DFT results

compound  space group  system  theory  calculated E_gap [eV]  measured
Ba2Sr2SiGe  P-4m2  -  TPSSh  0.47  -
CoPtNi2Al4  P4mm  -  LDA  0.00  -
Ga2AlTe3  C2/m  -  LDA  1.15  -
Cd4FeOSe4  I-4  (100) surface plane, 4.5-Å-thick slab  LDA  0.00  -
LiAlSe2  Pna21  -  optB88-vdW  3.36  band gap = 3.6 eV (powder, optical band gap)
In3AsS2  Immm  (001) surface, 11.9 Å film  HSE06  0.00  -
KNaEuNbO5  P4/nmm  -  HSEsol  3.53  -
Cd2SSe  P3m1  (11-20) surface plane, 8.4-Å-thick slab  HSE06@PBE  2.52  -
V4W5  C2/m  -  HSE03  0.00  -
CaScZnGa  F-43m  (110) surface plane, 12.2-Å-thick slab  LDA  0.00  -
Ga2TeSe  P3m1  2D sheet, 1 ML  LDA  1.28  GaTe0.5Se0.5 (alloy, monoclinic, C2/m): band gap = 1.8 eV (nanostructure, photoluminescence)
Nb2Ru3Al  P4/mmm  (110) surface plane, 6.6-Å-thick slab  MS0  0.00  -
Ti3WRu2  P4/mmm  (110) surface plane, 8.7-Å-thick slab  HSE06  0.00  -
BiSb3Te3S3  Pm  -  LDA  0.33  -
Zn5CdSnO8  Immm  -  HSEsol  2.03  -
LiCaSb  Pnma  (001) surface, 12.3 Å film  HSE06  1.29  -
Cd5ZnO6  C2/m  (010) surface plane, 9.8-Å-thick slab  PBEsol  0.00  Cd5ZnO6 (alloy, Fm-3m): band gap = 1.09 eV (film, ARPES)
Mg2PbSiP4  I-4  -  evGW0@r2SCAN  1.70  -
Mg3AuZn2  P4/mmm  (110) surface, 7.0 Å film  HSE06  0.00  -
antimony(III) sulfide  P21/c  2D sheet, 4-layer  LDA  1.61  bulk Sb2S3 (Pnma): band gap = 1.7 eV (0 K)
InZnVF6  P312  (11-20) surface plane, 5.3-Å-thick slab  PBEsol+U  2.64  -
magnesium metatitanate  P-1  (010) surface plane, 9.7-Å-thick slab  HSE06  5.10  bulk MgTiO3 (geikielite, R-3): band gap = 3.7 eV
CaMgSb2  Pmmn  (100) surface, 6.5 Å film  vdW-DF-cx  0.00  -
UCo  I213  -  HISS  0.38  -